Formula & Symmetry & System & measured & Theory & Remark & Result \\
\hline
Mn2Ta2CSi2 & No. 139 & - & - & PET-OMat-S (machine-learned potential) & - & formation energy -0.39 eV atom⁻¹ \\
ZrS3 & P21/m & -2.25% uniaxial strain along [001] & unstrained ZrS3 (ZrSe3 type, P21/m): smallest direct gap 2.57 eV (single crystal, E perpendicular to b, optical absorption) & SCAN+rVV10 & - & calculated direct gap E_g,dir 1.527 eV \\
palmierite-type Sr3V2O8 & - & biaxial ε_∥ = +1.5%, (0001) plane & unstrained Sr3V2O8 (R-3m): optical gap 3.75 eV (powder, diffuse reflectance edge) & HSE06 hybrid DFT & - & calculated direct gap E_g,dir 5.531 eV; elastic strain energy 2.251 meV per atom; mean biaxial stress (tension positive) 1.873 GPa \\
MnWS2Se2 & No. 164 & - & - & rev-vdW-DF2 & - & total magnetic moment per atom 0.47 μ_B/atom \\
K2SrCd2Te4 & C2/m & -1.6% biaxial strain in the (010) plane & - & r2SCAN meta-GGA & - & elastic strain energy 2.645 meV per atom; mean biaxial stress (tension positive) -0.646 GPa \\
CsBrF2 & R-3m & - & - & SOGGA & - & formation energy -1.85 eV atom⁻¹ \\
ScMg5 & No. 8 & at 1 GPa & - & OFR2 & - & DOS within ~0.2 eV of E_F 0.670 states/eV per atom \\
Y2SbO2 & No. 139 & - & - & SevenNet-l3i5 (machine-learned potential) & - & volume 20.1 Å3/atom \\
ordered Cs0.25Rb0.25K0.5SrBi & No. 107 & biaxial ε_∥ = +0.8%, (001) plane & - & HSE06 hybrid DFT & - & energy at which optical absorption first reaches 10 per micrometre 2.103 eV; optical reflectance for 589 nm light 28.84 %; refractive index n (λ = 589 nm) 3.245; optical extinction coefficient at a wavelength of 589 nm 0.470; refractive index n (λ = 193 nm) 1.036; optical extinction coefficient at a wavelength of 193 nm 1.160 \\
MnGe & No. 198 & -1.5% [001] uniaxial strain & - & MACE-MPA-0 (machine-learned potential) & - & volume 13.3 Å3/atom \\
ordered SrMg0.25Zn0.75 & No. 139 & - & - & PET-OMAD-S (machine-learned potential) & - & B_0 26 GPa \\
Ta2NbB4 & Immm & - & - & GGA-PBEsol & - & DOS within ~0.2 eV of E_F 0.274 states/eV per atom \\
Sc5AsTe4 & Immm & - & - & r²SCAN+SOC & - & volume 24.5 Å3/atom \\
C8H7SbO2 & No. 4 & - & - & rVV10 & - & formation energy -0.13 eV atom⁻¹ \\
NbMoCN & P3m1 & - & - & RPA@r²SCAN & - & formation energy -0.44 eV atom⁻¹ \\
NbRuFeIn & No. 216 & +3% biaxial strain in (001), no Poisson relaxation & - & r2SCAN meta-GGA & - & mean nearest-neighbour (NN) spacing 2.753 Å; minimum distance from In to its nearest neighbors 2.753 Å; longest In bond length in the first coordination shell 2.753 Å \\
AlPO4 & No. 4 & - & AlPO4 (berlinite, P3121): density 2.62 g/cm³ (calculated from X-ray cell) & r2SCAN meta-GGA & - & crystallographic density D_x 2.199 g/cm3; mean nearest-neighbour (NN) spacing 1.554 Å; a-axis length 4.988 Å; unit cell dimension b 8.281 Å; unit-cell edge length c 5.105 Å; conventional unit-cell parameter β 119.1 deg \\
NaLi2YP2 & No. 164 & at the lattice parameters of NaLi2AcP2 & - & r²SCANh & - & calculated direct gap E_g,dir 2.203 eV \\
BaTeF6 & C2/m & - & - & GGA-PBEsol & - & crystallographic density D_x 3.067 g/cm3; mean nearest-neighbour (NN) spacing 2.163 Å; a-axis length 11.46 Å; unit cell dimension b 6.620 Å; unit-cell edge length c 6.620 Å; conventional unit-cell parameter β 125.3 deg \\
ordered K0.25Li0.75HSe & No. 3 & - & - & DFT-LDA & - & calculated direct gap E_g,dir 2.379 eV \\
Ti2TaIr & P4/mmm & - & - & r2SCAN meta-GGA & - & crystallographic density D_x 12.12 g/cm3; mean nearest-neighbour (NN) spacing 2.727 Å; a-axis length 3.099 Å; unit-cell edge length c 6.693 Å; minimum distance from Ir to any other atom 2.696 Å \\
C8H6N2O2S4 & No. 2 & - & - & rVV10 & - & electron effective mass m* 0.93 m_e \\
WN & No. 12 & - & - & GGA-PBEsol & - & DOS within ~0.2 eV of E_F 0.201 states/eV per atom; average electron speed at the Fermi level 5.868 10⁵ m/s; energy relative to the P63mc phase 127.4 meV per atom \\
C4H9N & P21/c & +2.25% shear strain between [100] and [010] & - & r²SCAN+D3(BJ) & doubtful: the cell may not be fully relaxed & direction-averaged hole mass m_h (harmonic mean) 3.099 m_e \\